According to r2SCAN meta-GGA, the (112̄0) facet of mercury zinc selenide HgZnSe₂ [R3m, rhombohedral] (t_film = 6.2 Å) has a calculated minimum direct band gap of 1.496 eV.
At the DFT (PBEsol) level, HfZrS2Se2 [Cm] shows a calculated minimum direct band gap of 0.373 eV.
Experimentally, BN (hexagonal (h-BN), P63/mmc) has a smallest direct gap of 6.4 eV (film, 300 K, photocurrent spectroscopy). According to HSE06@PBE, BN [Fmm2, orthorhombic] has a calculated minimum direct band gap of 5.901 eV.
According to r2SCAN meta-GGA, the zirconium sulfide ZrS₂ [P2₁/c, monoclinic] has a calculated minimum direct band gap of 1.208 eV.